Simulation summary

Ba4MgAg2 (P63/mmc, #194), Cu_Ag defect, substituted fraction x = 1/12
functional: r²SCAN
a: 6.024 Å
lattice constant c: 17.82 Å
average of the 11 shortest interatomic distances from the doping site: 3.691 Å
change in cell volume per atom: -0.485 %

InGaSb2 (Pmc21), Al substituting for In, 1 in 8
functional: r²SCAN
a: 4.443 Å
b-axis length: 7.723 Å
lattice constant c: 7.343 Å
average of the 4 shortest interatomic distances from the doping site: 2.689 Å
change in cell volume per atom: -1.130 %

ZrPdSi (Pnma, #62), Li_Si defect, substituted fraction x = 1/8
functional: r²SCAN
a: 6.637 Å
b-axis length: 3.899 Å
lattice constant c: 7.623 Å
average of the 9 shortest interatomic distances from the doping site: 2.700 Å
change in cell volume per atom: 0.158 %

La2Nb2O5S2 (I4/mmm, #139), N_O defect (4-fold site), doped with 10% nitrogen
functional: r²SCAN
a: 4.043 Å
lattice constant c: 23.04 Å
average of the 2 shortest interatomic distances from the doping site: 1.963 Å
change in cell volume per atom: 0.223 %

BaAg3In (I4mm)
functional: r²SCAN
a: 5.067 Å
lattice constant c: 10.20 Å
mass density: 7.300 g cm⁻³
mean distance to the closest neighbouring atom: 2.932 Å
average nearest-neighbor distance around Ag (CN = 4): 2.791 Å

TbIr3B2 (P6/mmm, #191), C_B defect, substituted fraction x = 1/12
functional: GGA-PBEsol
a: 5.400 Å
lattice constant c: 3.122 Å
average of the 6 shortest interatomic distances from the doping site: 2.153 Å
change in cell volume per atom: -0.174 %

Cr5B6 (Cmmm, #65), Fe_Cr defect (site 2 of 3), substituted fraction x = 1/20
functional: GGA-PBEsol
a: 2.913 Å
b-axis length: 20.67 Å
lattice constant c: 2.885 Å
average of the 7 shortest interatomic distances from the doping site: 2.128 Å
change in cell volume per atom: -0.096 %

SnClI (Pnma, #62)
functional: r2SCAN+rVV10
a: 8.526 Å
b-axis length: 4.387 Å
lattice constant c: 10.14 Å
experimental value: a = 8.42, b = 4.43, c = 10.04 Å (X-ray diffraction, on the paper's own axes)

CaRh4P3 (P4/mmm, #123)
functional: r²SCAN
a: 3.961 Å
lattice constant c: 7.627 Å

Mn4NiAuN2 (P-6m2, #187), Pd_Ni defect, substituted fraction x = 1/4
functional: r²SCAN
a: 2.884 Å
lattice constant c: 12.96 Å
average of the 12 shortest interatomic distances from the doping site: 2.748 Å
change in cell volume per atom: 2.683 %

ordered PtSe1.5Te0.5 (C2/m, #12)
functional: r2SCAN+rVV10
a: 12.35 Å
b-axis length: 3.820 Å
lattice constant c: 12.35 Å

Pt10GeSi4 (C2/m), Cu substituting for Pt (next to 1 Ge, 6 Pt and 3 Si), 5% Cu
functional: r²SCAN
a: 20.60 Å
b-axis length: 5.557 Å
lattice constant c: 4.119 Å
average of the 10 shortest interatomic distances from the doping site: 2.698 Å
change in cell volume per atom: -0.325 %

ordered In0.2Ga0.2Al0.6P (Imm2, #44)
functional: HSE
a: 3.928 Å
b-axis length: 3.928 Å
lattice constant c: 27.80 Å
mass density: 3.255 g cm⁻³
mean distance to the closest neighbouring atom: 2.390 Å
min. internuclear distance: 2.370 Å

Sn3Ge5Si6 (P1, #1), Sb_Sn defect (next to 1 Ge, 1 Si and 2 Sn), substituted fraction x = 1/6
functional: r²SCAN
a: 4.066 Å
b-axis length: 7.055 Å
lattice constant c: 12.16 Å
average of the 4 shortest interatomic distances from the doping site: 2.700 Å
change in cell volume per atom: 0.075 %

Ag2CuSnTe4 (I-42m)
functional: r²SCAN
a: 6.146 Å
lattice constant c: 13.08 Å

TiSn3S8 (C2/m), Cr substituting for Sn (site 1 of 2), 1 in 6
functional: r2SCAN+rVV10
a: 23.69 Å
b-axis length: 3.591 Å
lattice constant c: 6.242 Å
average of the 6 shortest interatomic distances from the doping site: 2.434 Å
change in cell volume per atom: -4.014 %

MgCu6O8 (Fm-3m, #225)
functional: r²SCAN
a: 8.990 Å

MgPtIn, (110)-oriented film, thickness t ≈ 11 Å
functional: GGA-PBEsol
a: 4.451 Å
b-axis length: 6.295 Å
mean distance to the closest neighbouring atom: 2.678 Å
distance between the outermost atomic planes: 8.923 Å

ordered InSe0.75S0.25, two-dimensional crystal
functional: r²SCAN
a: 3.997 Å
b-axis length: 6.920 Å
mean distance to the closest neighbouring atom: 2.605 Å
distance between the outermost atomic planes: 5.367 Å
average nearest-neighbor distance around Se (CN = 3): 2.644 Å

TaS4 (C2/c)
functional: r2SCAN+D3(BJ)
a: 13.30 Å
b-axis length: 10.43 Å
lattice constant c: 6.999 Å

CaMg2AsBi (P3m1, #156), Sn_Bi defect, substituted fraction x = 1/9
functional: r²SCAN
a: 4.532 Å
lattice constant c: 7.458 Å
average of the 7 shortest interatomic distances from the doping site: 2.981 Å
change in cell volume per atom: -0.233 %

Hg2ZnO3 (Cmc21, #36)
functional: r²SCAN
a: 10.63 Å
b-axis length: 6.262 Å
lattice constant c: 5.545 Å

ordered In0.375Al0.625N (Cm, #8), Pb_In defect (site 3 of 3), substituted fraction x = 1/9
functional: r²SCAN
a: 12.08 Å
b-axis length: 3.256 Å
lattice constant c: 11.42 Å
average of the 4 shortest interatomic distances from the doping site: 2.217 Å
change in cell volume per atom: 1.064 %

Sr2Rh4AgSb3 (P-4m2)
functional: r²SCAN
a: 4.441 Å
lattice constant c: 10.93 Å